Calculated properties

## rhombohedral SrSn3Se4 (space group R-3m)
r2SCAN+rVV10 results
formation energy from the elements: -0.90 eV atom⁻¹

## orthorhombic YZn3 (space group Pnma)
r2SCAN meta-GGA results
formation energy from the elements: -0.41 eV atom⁻¹
lab value: formation enthalpy -160 kJ/mol (give or take 0.02, extrapolated from higher temperatures, at 298 K, from the vapour pressure of zinc)

## tetragonal GdFe4Al8 (space group I4/mmm)
r2SCAN meta-GGA results
formation energy from the elements: -0.37 eV atom⁻¹

## CsAg3Se2 (space group C2/m)
r2SCAN+rVV10 results
formation energy from the elements: -0.53 eV atom⁻¹